formula, symmetry, case, lab value, functional, result
Pb3C2Ge, "P3m1, no. 156", -, -, GGA-PBEsol, electronic density of states near the Fermi level (within about 0.2 eV) 0.218 states/eV per atom
cubic spinel ZnAl2S4, -, -, volume = 17.88 Å³/atom (diffraction), GGA-PBEsol, cell volume per atom 17.7 Å³ per atom
ordered In0.5Al0.5N, "P3m1, no. 156", -, -, GGA-PBEsol, a 3.315 angstrom; c-axis lattice parameter 10.85 angstrom; density ρ 5.463 g cm⁻³; average nearest-neighbor distance 1.972 angstrom; d_min(Al–first shell) 1.872 angstrom; longest Al–neighbour distance in the first coordination sphere 1.988 angstrom
CuCrSnS4, "Imma, no. 74", -, -, PET-OMat-S (machine-learned potential), cell volume per atom 19.2 Å³ per atom
cubic Na3PSe4, "I-43m, no. 217", -, -, PET-OMAD-S (machine-learned potential), "speed of sound (longitudinal, polycrystalline) 3.027 km/s; polycrystalline transverse sound velocity 1.437 km/s; Debye temperature from elastic wave velocities 167.8 K"
HfGe, "Fm-3m, no. 225", -, -, GGA-PBEsol, "elastic stiffness constant C44 23.35 GPa; Poisson's ratio from the Hill-averaged bulk and shear moduli 0.322; speed of sound (longitudinal, polycrystalline) 4.251 km/s; polycrystalline transverse sound velocity 2.178 km/s; Debye temperature from elastic wave velocities 270.0 K"
GdBiV2O8, I-4m2, -, -, MACE-MPA-0 (machine-learned potential), isotropic shear modulus μ (Hill approximation) 34.93 GPa; Hill-averaged Young's modulus 94.69 GPa; elastic stiffness constant C11 182.9 GPa; elastic stiffness constant C12 39.14 GPa; elastic stiffness constant C13 77.98 GPa; elastic stiffness constant C33 258.7 GPa
AlGa3O6, Cm, +1% biaxial strain in the (010) plane, "Al0.5Ga1.5O3 (alloy, monoclinic beta, C2/m): band gap = 5.15 eV (film, XPS energy loss onset)", GGA-PBE, calculated Eg (direct) 2.568 eV